- tetragonal CuPtV2Sc2 (P4/mmm): PET-OMat-S (machine-learned potential) (remark: without LO-TO splitting) highest zone-center phonon 241 cm-1
- 1T-TiSe2 (P-3m1): PBE+D3(BJ) density 5.569 g/cm³, mean distance to the nearest neighbour 2.541 Å, lattice constant a 3.482 Å, lattice constant c 5.846 Å, mean distance from the Se site to its 3 nearest neighbours 2.541 Å [experimental value: density 5.26 g/cm³ (hexagonal), a = 3.527, c = 5.994 Å (1T, normal (high-temperature) phase)]